Compound	Space group	System	Theory	Remark	Result	observed
AgHgF5	Immm	-	SCAN+rVV10	-	density of states within about 0.2 eV of the Fermi energy 0.380 states/eV per atom	-
HfSTe5Zr2	Cm	-1% biaxial strain parallel to (001)	HSE06+D3(BJ)	-	density of states within about 0.2 eV of the Fermi energy 0.122 states/eV per atom	-
C2Cl16Si6	P-1	at 1.5 GPa	r2SCAN+D3(BJ)	-	m_e* 1.12 m0	-
S	P42/mnm	at 4 GPa	optB88-vdW	-	V/N 20.4 Å³/atom	S (Fddd) at ambient pressure: volume = 26.15 Å³/atom (293 K, diffraction)
A15 niobium-germanium	-	-	optB88-vdW	-	V/N 17.2 Å³/atom	volume = 17.25 Å³/atom (diffraction)
CrTiV2	Immm	-	DFT-PBEsol	-	transverse elastic wave velocity in the polycrystal 2.998 km s⁻¹; Debye temperature Θ_D from the average sound velocity 424.8 K	-
Ti5Cu6Al	Immm	+1.6% biaxial strain in the (010) plane	DFT-HSE06	-	calculated energy gap 0.00 eV	-
Cs2KGaF6	Fm-3m	+2% uniaxial strain along [001]	DFT-PBEsol	-	E_strained − E_unstrained 0.996 meV per atom; stress along the uniaxial loading direction (positive for tension) 1.139 GPa	-
thallium arsenic selenide	R3m	+1.5% [1-100] uniaxial strain	DFT-PBEsol	-	lattice parameter along the a axis 9.899 Å; unit cell dimension c 6.940 Å; ρ_calc 7.877 g/cc; average nearest-neighbor distance ⟨d_NN⟩ 2.699 Å; minimum first-shell coordination distance d_min of Se 2.414 Å; longest Se bond length in the first coordination shell 2.417 Å	unstrained Tl3AsSe3 (R3m): a = 9.87, c = 7.094 Å (diffraction), density = 7.83 g/cm³
AlGa2N2P	P3m1	-	DFT-PBEsol	-	heat of formation -0.57 eV/atom	-
alpha-oxygen	C2/m	pressure: 4.5 GPa	HSE06+D3	-	largest on-site spin moment 0.831 μ_B	-
MgScCuZn	P4/nmm	-	SCAN+rVV10	-	calculated energy gap 0.00 eV	-
Cu2Rh3	R-3m	-	DFT-r2SCAN	-	heat of formation 0.04 eV/atom	-
hafnium monoxide	P-62m	-	DFT-PBEsol	-	V/N 12.2 Å³/atom	-
Cd2SSe	I41/amd	-	mBEEF	doubtful: it includes the strain energy of another functional's geometry	heat of formation -0.53 eV/atom	-
FeLiSe2	P63mc	-	DFT-PBEsol	-	density of states within about 0.2 eV of the Fermi energy 0.919 states/eV per atom; DOS spin polarization near E_F -94.43 %; largest on-site spin moment 0.939 μ_B; relative energy vs. the I41/amd polymorph -87.28 meV per atom	-
AtI3Si	Pmn21	pressure: 2 GPa	HSE06+D3	-	m_e* 0.66 m0	-
HfI2Se	R3m	-	DFT-HSE06	-	calculated energy gap 2.43 eV	-
B3N2P2Sb	P3m1	-	r2SCAN+D4	-	density of states within about 0.2 eV of the Fermi energy 0.118 states/eV per atom	-
CaNa3Te4Y	P-43m	-	DFT-PBEsol	-	heat of formation -0.95 eV/atom	-
As4Ga2Sr3	C2/m	-	DFT-PBEsol	-	V/N 25.8 Å³/atom	-
F8InLi2Ni	Cmmm	pressure: 6 GPa	DFT-HSE06	-	calculated energy gap 3.35 eV	-
Hf3As4	C2/m	-	PET-MAD-S 1.6 (machine-learned potential)	-	heat of formation -1.03 eV/atom	-
LaAlB2O6	R-3	-	RPA@r2SCAN	doubtful: it includes the strain energy of another functional's geometry	heat of formation -3.17 eV/atom	-
NiZn4Zr5	P4/mmm	-	MACE-MPA-0 (machine-learned potential)	without LO-TO splitting	highest-frequency Γ mode without LO–TO splitting 181 cm^-1	-
ilmenite cadmium metastannate	R-3	+1.2% [1-100] uniaxial strain	PET-MAD-S 1.6 (machine-learned potential)	-	E_strained − E_unstrained 1.033 meV per atom; stress along the uniaxial loading direction (positive for tension) 2.113 GPa	-
Al2NiRu	P4/mmm	+3% biaxial strain parallel to (100)	PET-OMat-S (machine-learned potential)	-	V/N 13.3 Å³/atom	-
Ag2CaLaPb2	P-3m1	-	DFT-r2SCAN	-	ρ_calc 8.407 g/cc; average nearest-neighbor distance ⟨d_NN⟩ 3.002 Å; lattice parameter along the a axis 4.883 Å; unit cell dimension c 7.739 Å; average Ag-site bond length (3 nearest neighbors) 2.841 Å	-
mercury(II) molybdate	C2/c	-	HSE06+BSE	-	binding energy E_bind of the lowest momentum-direct exciton 0.571 eV; refractive index at 589 nm including excitonic effects 2.404	-
NiPt2	Cmmm	-	AM05	-	density of states within about 0.2 eV of the Fermi energy 1.710 states/eV per atom; DOS spin polarization near E_F -41.64 %; largest on-site spin moment 0.714 μ_B	-
Cu2S2Se2TiZn	Fmm2	-	DFT-HSE06	-	calculated minimum direct band gap 1.616 eV; m_h* (harmonic average over directions) 0.839 m0	-
C3H20N4Te10	Fmm2	-	HSE06+D3	-	m_e* 0.85 m0	-